Calculated properties

Tersoff (force field) gives alpha-quartz silica (space group P3_221) (+1.2% uniaxial deformation along [0001]) a strain energy of 0.420 meV per atom and a uniaxial normal stress (compression negative) of 0.822 GPa.
rev-vdW-DF2 gives TaMo3S8 (space group Imm2) a volume of 18 Å^3/atom.
PBEsol predicts that alpha-magnesium hydride has an electron effective mass of 0.48 m_0.
HSE06@PBE predicts that InAl3N4 (space group P3m1) (-1.2% uniaxial strain along [0001]) has a calculated lowest direct band-gap energy E_dir of 2.694 eV.
mBJ gives CdSnSiGeO7 (space group P1) (+2.4% uniaxial deformation along [010]) an electron effective mass of 0.40 m_0.
PET-MAD-S 1.6 (machine-learned potential) predicts that Al3As2Sb (space group P3m1) (lattice parameters set to Ga3As2Sb values) has a lowest zone-centre optic mode frequency (negative when imaginary) of 54.78 1/cm.
PW91 gives Si4GeC3 (space group P-43m) (+2% uniaxial deformation along [111]) (remark: doubtful) a density of electronic states g(E) within roughly 0.2 eV on either side of the Fermi level of 0.101 states/eV per atom.
PBE+D3(BJ) predicts that ordered InSe0.75S0.25 (space group Cm) (+3% biaxial (100) strain at constant perpendicular cell length) (remark: doubtful) has a strain energy of 12.92 meV per atom.
r²SCAN predicts that YScInN3 (space group I4mm) (biaxial ε_∥ = -2%, (100) plane) has a calculated band-gap energy of 0.9 eV.
r²SCAN gives CoPdNi2Si8 (space group Cm) (under an applied pressure of 3 GPa) a density of electronic states g(E) within roughly 0.4 eV on either side of the Fermi level of 0.177 states/eV per atom.
PBEsol gives CdZnSn2O6 (space group R3) a volume of 12 Å^3/atom.
Experiment gives unstrained GeTe (rhombohedral, R3m) a highest zone-centre phonon of 122 cm⁻¹ (A1 mode, Raman). SevenNet-0 (machine-learned potential) predicts that α-GeTe (space group R3m) (-1% biaxial strain in the (11-20) plane) (remark: without LO-TO splitting) has an ω_max(Γ) of 124 1/cm.
rigid-ion Morse (force field) predicts that ordered Ba0.5Sr0.5TiO3 (space group Pm) (biaxial ε_∥ = +2.4%, (100) plane) (remark: doubtful) has a volume of 13 Å^3/atom.
PBEsol gives TaSi3C4 (space group P3m1) a calculated band-gap energy of 0.0 eV.
r²SCAN gives Pt4Pd3NiSi8 (space group Pm) (biaxial ε_∥ = +3%, (001) plane) a calculated band-gap energy of 0.0 eV.
GLLB-SC gives GaAl2N3 (space group Cm) a harmonic mean of the directional hole effective masses of 0.700 m_0.
PBEsol gives TaAl5 (space group P6_322) (remark: doubtful) a density of electronic states g(E) within roughly 0.4 eV on either side of the Fermi level of 0.468 states/eV per atom.
PBEsol predicts that Li6CoCl8 (space group Fm-3m) (-0.8% biaxial strain in the (111) plane) (remark: doubtful: the average over energy may be far from the value at the Fermi level itself, and can even change the other way) has a density of electronic states g(E) within roughly 0.4 eV on either side of the Fermi level of 0.261 states/eV per atom and a spin polarisation of the electronic states near the Fermi level of -94.94 %.
Measurements on LiNbO3 (R-3) find a volume of 11.26 Å³/atom (diffraction). LDA predicts that ilmenite-type lithium niobate (space group R-3) has a volume of 11 Å^3/atom.
LDA predicts that Sc2MnSe4 (space group Fd-3m) (remark: doubtful: it includes the strain energy of another functional's geometry) has an E_form of -1.3 eV/atom.
PBE predicts that TiTa2NbN4 (space group P2/m) (under an applied pressure of 3 GPa) has a volume of 10 Å^3/atom.
LDA gives NaCl-type lanthanum arsenide (remark: doubtful) a density of electronic states g(E) within roughly 0.2 eV on either side of the Fermi level of 0.123 states/eV per atom.
AM05 predicts that barium aluminum tantalate (space group P4/mmm) has an E_form of -3.2 eV/atom.
PBE gives Sc5NiN6 (space group P-3m1) (remark: doubtful) a density of electronic states g(E) within roughly 0.4 eV on either side of the Fermi level of 0.248 states/eV per atom and a spin polarisation of the electronic states near the Fermi level of 81.11 %.